First-principles data

Within DFT (PBEsol), Pt1 Pu1 in No. 166 (remark: not the ground state; without LO-TO splitting) is found to have a highest-frequency Γ mode without LO–TO splitting of 133 1/cm.
Ag2CdSiSe4 in Pmn21 was studied in evGW0@PBEsol, where its absorption edge at α = 10 μm⁻¹ equals 2.984 eV, its R(589 nm) equals 22.73 %, its index of refraction n for 589 nm light equals 2.808, its extinction coefficient at 589 nm equals 0.184, its index of refraction n for 193 nm light equals 2.233 and its extinction coefficient at 193 nm equals 1.647.
CuAlW2O8 in P-3m1 was studied in r2SCAN meta-GGA, where its absorption edge at α = 10 μm⁻¹ equals 2.248 eV, its R(589 nm) equals 19.46 %, its index of refraction n for 589 nm light equals 2.563, its extinction coefficient at 589 nm equals 0.183, its index of refraction n for 193 nm light equals 1.940 and its extinction coefficient at 193 nm equals 0.748.
When unstrained Zn3P2 (tetragonal, P42/nmc) is measured, the band gap is 1.5 eV (direct). Within GW (G₀W₀@r2SCAN), α-trizinc diphosphide in No. 137 (-1% equibiaxial strain in (001)) is found to have a calculated smallest valence-to-conduction band gap at the same k-point of 0.974 eV.
Cu2 O2 Sr1 in No. 141 (+1.5% strain applied along the [110] axis) was studied in rigid-ion Morse (force field) (remark: doubtful: it relaxed to a cell whose proportions differ from the given one's by over 8%), where its elastic strain energy equals 0.436 meV atom⁻¹ and its applied uniaxial stress (σ > 0 for tension) equals 0.692 GPa.
Within r2SCAN meta-GGA, B4 V3 in No. 71 (at 6 GPa) is found to have a maximum distance from B to its first-shell neighbors of 1.746 angstrom and a relative change in volume ΔV/V$_{0}$ of -1.973 %.
Within DFT (PBEsol), Mg3InN3 in P63/mmc is found to have a frequency of the lowest Γ-point optical mode (negative values denote imaginary frequencies) of 23.24 1/cm.
Li1 Na2 S4 Sb1 in No. 82 was studied in r2SCAN meta-GGA (remark: doubtful: it relaxed to a cell whose proportions differ from the given one's by over 8%), where its formation enthalpy equals -1.0 eV per atom.
Within r2SCAN meta-GGA, Mg3 N4 Sn1 Sr1 in No. 8 is found to have a Hill shear modulus of 55.91 GPa, a Hill-averaged Young's modulus of 143.0 GPa, a polycrystalline Poisson's ratio ν (Hill average) of 0.279, a polycrystalline longitudinal sound velocity of 6.453 km s⁻¹ and a speed of sound (shear waves, polycrystal) of 3.572 km s⁻¹.
Cu2 Mn1 S3 Se1 Si1 in No. 8 was studied in r2SCAN meta-GGA, where its volume equals 19 Å³/atom.
Within HSE06+D3, Bi1 Ga1 O3 in No. 99 is found to have a volume of 13 Å³/atom.
Within rVV10, GeSSe in Ima2 is found to have a frequency of the lowest Γ-point optical mode (negative values denote imaginary frequencies) of 65.97 1/cm.
Hf5Mn4Cu in P4/mmm (-1.2% uniaxial strain along [110]) was studied in DFT (PBEsol), where its net spin moment equals 0.2 μB per atom.
C11H7N in P21 was studied in r2SCAN+D3(BJ), where its unit-cell edge length a equals 3.855 angstrom, its lattice parameter b equals 13.48 angstrom, its lattice constant c equals 7.296 angstrom, its ρ equals 1.363 g cm⁻³, its average nearest-neighbour interatomic distance equals 1.141 angstrom and its angle β between the conventional lattice vectors a and c equals 100.2 degrees.
Within rMGGAC, MgY2Ni4Si3 in P-4m2 (+0.5% biaxial strain in the (110) plane) (remark: doubtful: the run may have ended in a false, metastable or unconverged electronic or spin state) is found to have a near-Fermi-level density of states (DOS, window half-width ≈ 0.2 eV) of 0.587 states/eV per atom.
Experiment gives C6H10N22O4 (P-1) at ambient pressure a highest zone-centre phonon of 3417 cm⁻¹ (infrared). Within rVV10, C$_{6}$H$_{10}$N$_{22}$O$_{4}$ in No. 2 (at 3 GPa) (remark: without LO-TO splitting) is found to have a highest-frequency Γ mode without LO–TO splitting of 3429 1/cm.
Within DFT (PBEsol), InB5PSb5 in P3m1 is found to have a volume of 19 Å³/atom.
Ba1 P10 Si7 in No. 1 was studied in DFT (PBEsol), where its hole eff. mass (directional harmonic avg.) equals 0.841 m₀.
Co1 Ni1 Pt2 in No. 123 was studied in DFT (PBEsol), where its volume equals 13 Å³/atom.
In experiments on PdTe (P63/mmc), the formation enthalpy is -37.7 kJ/mol (kotulskite, 298.15 K). Within optB88-vdW, kotulskite (palladium monotelluride) is found to have a formation enthalpy of -0.3 eV per atom.
Within sX-LDA, LiCu2TaSeS3 in C2 (remark: doubtful: it includes the strain energy of another functional's geometry) is found to have a configurational energy (Cm ordering taken as zero) of 1.094 meV atom⁻¹.
Within vdW-DF-cx, Lu6Ga2N in Fm-3m is found to have a calculated energy band gap of 0.0 eV.
Ag6 Ga1 Hg1 in No. 123 was studied in DFT (PBEsol), where its formation enthalpy equals 0.0 eV per atom.
Cd2 Sn1 Te5 Zn2 in No. 1 (Cm configuration, 37% heteroatomic pairs) was studied in PET-MAD-S 1.6 (machine-learned potential), where its volume equals 34 Å³/atom.
Cu1 Ni1 Ru1 in No. 44 was studied in PET-OMAD-S (machine-learned potential), where its volume equals 12 Å³/atom.
Within DFT (PBEsol), KCaSbBr2Cl4 in C2 is found to have a volume of 33 Å³/atom.
Ga2AlN3 in P3m1 was studied in DFT (PBEsol), where its volume equals 11 Å³/atom.
Within PET-OMat-S+D3(BJ) (machine-learned potential), Rb2AgLaCl6 in Fm-3m is found to have a volume of 32 Å³/atom.
Co1 Pd2 Sn4 in No. 12 (-3% equibiaxial strain in (001)) was studied in PET-MAD-S 1.6 (machine-learned potential), where its elastic strain energy equals 15.12 meV atom⁻¹ and its direction-averaged in-plane stress σ$_{ip}$ (positive for tension) equals -4.315 GPa.
AISe in No. 160 (Pm configuration, 50% heteroatomic pairs) was studied in OFR2 (remark: doubtful: it includes the strain energy of another functional's geometry), where its configurational energy (R3m ordering taken as zero) equals 0.126 meV atom⁻¹.
Ga2Sb4N3P3 in P3m1 was studied in DFT (PBEsol), where its formation enthalpy equals 0.3 eV per atom.
Cd2 Ge1 Se4 in No. 39 was studied in MACE-MPA-0 (machine-learned potential), where its volume equals 29 Å³/atom.